First-principles data

With DFT (PBE), we obtain for GePbCSn [P3m1] a volume of 23.4 Å³/atom.

With SevenNet-l3i5 (machine-learned potential), we obtain for CO₂ [P4₂/mnm] an E_form of -0.07 eV/atom.

Calculations on zinc-blende HfC with GW (G₀W₀@PBE) (remark: doubtful: the step to a band edge, which was taken from another method's bands, may not hold here) yield a calculated energy band gap of 0.48 eV.

Calculations on ordered Hf₀.₄Ti₀.₆O₂ [C2/m] with MACE-MPA-0 (machine-learned potential) yield an E_form of -3.21 eV/atom.

With DFT (PBEsol), we obtain for SnSi3O8 [C2/m] (-1% uniaxial strain along [010]) an E(ε) − E(0) of 1.460 meV atom⁻¹ and an axial stress under uniaxial loading (tensile positive) of -5.072 GPa.

With DFT (PBE), we obtain for löllingite-type RuAs₂ (+3% biaxial strain in the (001) plane) an E(ε) − E(0) of 34.34 meV atom⁻¹ and an average in-plane stress (tensile positive) of 10.12 GPa.

Calculations on NbMoS₃Se [P3m1] (-1.2% biaxial strain in the (10-10) plane) with rev-vdW-DF2 yield a DOS near E_F (about ±0.2 eV) of 0.463 states/eV per atom, an E(ε) − E(0) of 2.557 meV atom⁻¹ and an average in-plane stress (tensile positive) of -1.591 GPa.

With r2SCAN+D3(BJ)-ATM, we obtain for ordered MoSe₁.₂₅Te₀.₇₅ [Pm] (-1.5% biaxial strain in the (001) plane, other dimensions held) a lowest zone-center optical phonon frequency (negative if imaginary) of 23.70 1/cm.

Calculations on MgPb₃Zn₂Te₆ [P3m1] with BLYP yield a calculated energy band gap of 0.45 eV.

Calculations on VMnAs [P4/nmm] (+2.25% biaxial strain in the (100) plane, other dimensions held) with DFT (PBE) yield a DOS near E_F (about ±0.2 eV) of 1.006 states/eV per atom, a spin polarisation of the electronic states near the Fermi level of 2.96 % and a maximum site-projected spin moment of 2.938 μB.

Calculations on Cd2SeTe [R3m] (+2% biaxial strain in the (0001) plane) with DFT (PBE) yield a volume of 33.7 Å³/atom.

With PBE+U, we obtain for LiCrAs₂O₇ [C2] an a-axis length of 6.753 Å, a lattice parameter b of 8.398 Å, a cell parameter along the c axis of 4.794 Å and an interaxial angle β in the conventional cell of 103.9 deg.

Calculations on ordered In₀.₅Al₀.₅P [F-43m] with HSE06@PBE yield a calculated energy band gap of 1.96 eV. As measured, In0.5Al0.5P (alloy, F-43m) has a smallest direct gap of 2.69 eV (film, 5 K).

Calculations on Si₂CGe [R3m] (+3% uniaxial strain along [0001]) with DFT (PBE) yield a Fermi-level density of states of 0.245 states/eV per atom, an E(ε) − E(0) of 7.059 meV atom⁻¹ and an axial stress under uniaxial loading (tensile positive) of 5.455 GPa.

Calculations on ordered Ge₀.₉Si₀.₁ [R3m] (+2% uniaxial strain along [11-20], other dimensions held) with MACE-MPA-0 (machine-learned potential) yield an E(ε) − E(0) of 3.808 meV atom⁻¹ and an axial stress under uniaxial loading (tensile positive) of 2.584 GPa.

With DFT (PBEsol), we obtain for NaLaTi2O6 [I-42m] (+1.5% shear strain between [110] and [001]) (remark: doubtful: the cells may differ in a second way, such as a distortion that only some of them made, so their differences needn't come from the stated change) a conduction-band effective mass of 0.76 m_e.